{"formula": "ScGa2Al2", "sg": "I4/mmm", "xc": "DFT (PBEsol)", "remark": "without LO-TO splitting", "highest optical phonon frequency at Γ [cm-1]": 329}
{"formula": "Sn₃Ge₂Si₇", "sg": "#8", "case": "+1.2% uniaxial strain along [001]", "xc": "r2SCAN meta-GGA", "longest Sn–neighbour distance in the first coordination sphere [Å]": 2.761, "mean transverse normal strain [%]": -0.343}
{"formula": "Mn₂Fe₃Co₂", "sg": "#8", "case": "+5.4% shear strain between [010] and [001]", "xc": "HSE06 hybrid DFT", "calculated VBM–CBM gap [eV]": 0.00}
{"formula": "MnBr3", "sg": "R-3", "case": "spins alternating (0001) planes", "xc": "rev-vdW-DF2", "calculated VBM–CBM gap [eV]": 0.00}
{"formula": "K₄CuP₂", "sg": "#166", "xc": "HSE06 hybrid DFT", "net magnetization [μ_B/atom]": 0.14}
{"formula": "C8H5ClAs4", "sg": "P-1", "xc": "r2SCAN+D4", "ΔE_f [eV/atom]": 0.30}
{"formula": "C₁₀H₆B₂F₄N₄", "sg": "#12", "case": "at 2 GPa", "xc": "DFT-LDA", "remark": "doubtful", "harmonic mean of the directional hole effective masses [mₑ]": 2.228}
{"formula": "HfZrNbN₃", "sg": "#156", "xc": "DFT-LDA", "near-Fermi-level density of states (DOS, window half-width ≈ 0.2 eV) [states/eV per atom]": 0.345}
{"formula": "Ge2H12B2N2", "sg": "P21/c", "case": "at 3 GPa", "xc": "evGW0@PBEsol", "calculated lowest direct band-gap energy E_dir [eV]": 5.670}
{"formula": "Ir₃Au", "sg": "#139", "xc": "DFT (PBEsol)", "ΔE_f [eV/atom]": 0.32}
{"formula": "K₄AuI₂Cl", "sg": "#2", "xc": "DFT (PBEsol)", "remark": "doubtful", "harmonic mean of the directional hole effective masses [mₑ]": 1.886}
{"formula": "Rb₂CuAuCl₂Br₄", "sg": "#139", "case": "at 1 GPa", "xc": "evGW0@PBEsol", "calculated lowest direct band-gap energy E_dir [eV]": 0.959}
{"formula": "Na₂LiCa₆N₃Se₃", "sg": "#12", "case": "+1.5% biaxial strain in the (100) plane", "xc": "HSE06 hybrid DFT", "calculated lowest direct band-gap energy E_dir [eV]": 1.795}
{"formula": "Y₂SiCrO₈", "sg": "#82", "xc": "DFT (PBEsol)", "ΔE_f [eV/atom]": -2.90}
{"formula": "PbCaZnS₃", "sg": "#63", "xc": "PET-MAD-S 1.6 (machine-learned potential)", "atomic volume [Å³ per atom]": 23.4}
{"formula": "Ca2VO4", "sg": "Pbam", "case": "spins alternating (010) planes", "xc": "rMS-RPBEl", "maximum local spin moment [μ_B]": 1.010}
{"formula": "MoReTe₄", "sg": "#187", "xc": "rev-vdW-DF2", "ΔE_f [eV/atom]": -0.01}
{"formula": "AuSn", "sg": "#65", "xc": "PET-MAD-S 1.6 (machine-learned potential)", "remark": "doubtful", "G_VRH [GPa]": 3.66, "isotropic Young's modulus in the Voigt–Reuss–Hill (VRH) scheme [GPa]": 10.82, "Hill-averaged Poisson ratio": 0.477, "isotropic aggregate V_P [km s⁻¹]": 2.621, "transverse elastic wave velocity in the polycrystal [km s⁻¹]": 0.549, "θ_D from elastic constants [K]": 67.12, "measured": "AuSn (P63/mmc): Young's modulus 71 GPa (resonance); AuSn (δ, P63/mmc): Poisson's ratio 0.3 (bulk specimen, resonance)"}
{"formula": "Ti₃Cu₂In₃", "sg": "#189", "case": "-0.8% biaxial strain in the (0001) plane", "xc": "HSE06 hybrid DFT", "near-Fermi-level density of states (DOS, window half-width ≈ 0.2 eV) [states/eV per atom]": 0.367, "spin polarization near the Fermi level [%]": -77.81, "maximum local spin moment [μ_B]": 0.321, "total energy per atom referenced to zero strain [meV per atom]": 1.314, "half-trace of the in-plane stress tensor (compression negative) [GPa]": -1.335}
{"formula": "Li2MgI4", "sg": "Cmmm", "xc": "r2SCAN meta-GGA", "calculated VBM–CBM gap [eV]": 3.99}
{"formula": "Cd₃BeS₃Se", "sg": "#123", "xc": "DFT-LDA", "calculated VBM–CBM gap [eV]": 0.00}
{"formula": "BaCo₂Si", "sg": "#194", "case": "-3.6% biaxial strain in the (0001) plane", "xc": "DFT (PBEsol)", "remark": "doubtful", "magnetocrystalline anisotropy energy (MAE, easy axis positive) [meV per atom]": -0.021}
{"formula": "Al₆AsN₅", "sg": "#157", "xc": "SevenNet-l3i5 (machine-learned potential)", "C44 [GPa]": 72.86, "Hill-averaged Poisson ratio": 0.290, "isotropic aggregate V_P [km s⁻¹]": 8.772, "transverse elastic wave velocity in the polycrystal [km s⁻¹]": 4.766, "θ_D from elastic constants [K]": 688.2}
{"formula": "Ti₃MoC₄", "sg": "#139", "xc": "DFT (PBEsol)", "C33 [GPa]": 635.9, "C44 [GPa]": 192.9, "Hill-averaged Poisson ratio": 0.204, "isotropic aggregate V_P [km s⁻¹]": 9.874, "transverse elastic wave velocity in the polycrystal [km s⁻¹]": 6.019, "θ_D from elastic constants [K]": 922.2}
{"formula": "MgTe", "sg": "P42/mnm", "case": "+0.5% uniaxial strain along [100]", "xc": "TASK", "50th-percentile optical transition energy [eV]": 7.214}
{"formula": "HfVO₄", "sg": "#119", "xc": "PBEsol+SOC", "net magnetization [μ_B/atom]": 0.17}
{"formula": "Cs2Zn2BiP", "sg": "P-6m2", "xc": "SevenNet-0 (machine-learned potential)", "incompressibility [GPa]": 21}
{"formula": "Sr2YCo3O8", "sg": "I4/mcm", "xc": "r2SCAN meta-GGA", "net magnetization [μ_B/atom]": 0.00}
{"formula": "HfSe2", "sg": "R-3m", "xc": "RPA@r2SCAN", "ΔE_f [eV/atom]": -1.48}
{"formula": "Na₂La₂SbCl₅", "sg": "#139", "case": "at 2 GPa", "xc": "r2SCAN+D3(BJ)", "atomic volume [Å³ per atom]": 31.0}
{"formula": "ZnTiH₆", "sg": "#166", "xc": "PET-MAD-S 1.6 (machine-learned potential)", "remark": "without LO-TO splitting", "highest optical phonon frequency at Γ [cm-1]": 1320}
{"formula": "NaZn₄As₃", "sg": "#166", "xc": "r2SCAN meta-GGA", "atomic volume [Å³ per atom]": 20.2, "measured": "volume 20.61 Å³/atom (200 K, diffraction)"}